full-Heusler Co2FeSi by PET-OMat (a learned potential that was trained on PBE), at its own relaxed structure and not DFT's → atomic volume 11.1 Å^3/atom
BeSO4 in I-4 by DFT-r2SCAN → atomic volume 11.6 Å^3/atom [measured: volume = 11.59 Å³/atom (diffraction)]
t-Na3PS4 by r²SCAN+D3 → atomic volume 20.6 Å^3/atom [measured: volume = 21.44 Å³/atom (300 K, diffraction)]
α-SrSiO3 in #15 by HSE06+D3 → atomic volume 14.5 Å^3/atom [measured: volume = 14.87 Å³/atom (293 K, diffraction)]
Ni4B3 in Pnma by rev-vdW-DF2 → atomic volume 8.3 Å^3/atom [measured: volume = 8.36 Å³/atom (diffraction)]
Li2ZnGe in #216 by B3LYP → atomic volume 14.8 Å^3/atom [measured: volume = 14.28 Å³/atom (diffraction)]
ferroelectric NaNO2 by vdW-DF3-opt2 → atomic volume 13.0 Å^3/atom [measured: volume = 13.92 Å³/atom (diffraction)]
tetragonal LaOCl in P4/nmm by DFT-r2SCAN → atomic volume 19.6 Å^3/atom [measured: volume = 19.47 Å³/atom (293 K, diffraction)]
hexagonal Pd2Ge in #189 by PET-OMATPES (a learned potential that was trained on r²SCAN), at its own relaxed structure and not DFT's → atomic volume 15.1 Å^3/atom
hexagonal WC in P-6m2 by LAK → atomic volume 10.6 Å^3/atom [measured: volume = 10.38 Å³/atom (300 K, diffraction)]
cubic BaZrO3 by DFT-PBE → atomic volume 15.1 Å^3/atom [measured: volume = 14.73 Å³/atom (diffraction)]
C40 NbSi2 in #180 by MS2 → atomic volume 14.5 Å^3/atom [measured: volume = 14.60 Å³/atom (diffraction)]
γ'-MoC by HSEsol → atomic volume 10.1 Å^3/atom
MnP-type RhGe by PET-MAD (a learned potential that was trained on r²SCAN), at its own relaxed structure and not DFT's → atomic volume 15.3 Å^3/atom [measured: volume = 15.01 Å³/atom (diffraction)]
fluorite-type PbF2 by r²SCAN+D3 → atomic volume 17.1 Å^3/atom [measured: volume = 17.38 Å³/atom (diffraction)]
cubic CsSnCl3 in #221 by BEEF-vdW → atomic volume 36.8 Å^3/atom [measured: volume = 33.35 Å³/atom (diffraction)]
Zn3As2 in #137 by vdW-DF2 → atomic volume 24.3 Å^3/atom [measured: volume = 20.33 Å³/atom (diffraction)]
orthorhombic Ag2SO4 by r²SCAN+rVV10 → atomic volume 13.4 Å^3/atom [measured: volume = 13.40 Å³/atom (diffraction)]
PbCl2-type BaBr2 by vdW-DF2 → atomic volume 37.0 Å^3/atom [measured: volume = 33.90 Å³/atom (diffraction)]
orthorhombic HoFeO3 by DFT (LDA) → atomic volume 9.7 Å^3/atom [measured: volume = 11.22 Å³/atom (diffraction)]
Heusler Ni2VSn in #225 by DFT (LDA) → atomic volume 12.8 Å^3/atom [measured: volume = 13.74 Å³/atom (diffraction)]
ZrTe3O8 in #206 by HSE06+D3 → atomic volume 14.5 Å^3/atom [measured: volume = 15.06 Å³/atom (293 K, diffraction)]
BaB6 in Pm-3m by vdW-DF3-opt2 → atomic volume 11.0 Å^3/atom [measured: volume = 11.11 Å³/atom (diffraction)]
YCd4O(BO3)3 in Cm by RPBE → atomic volume 12.8 Å^3/atom [measured: volume = 11.94 Å³/atom (293 K, diffraction)]